compound & space group & theory & bulk modulus B_0 [GPa] & measured \\
\hline
Ca3MgSc3Te8 & R-3m & r2SCAN+rVV10 & 47 & - \\
VO2 & Cc & r2SCAN+U & 114 & VO2 (monoclinic M1, P21/c): bulk modulus = 194 GPa (single crystal, 300 K, single-crystal XRD equation of state) \\
Sc3Ga2Al4 & C2/m & r2SCAN & 90 & - \\
triclinic C₁₄H₂₀MnN₂O₁₀ & P1̄ & r2SCAN+rVV10 & 21 & - \\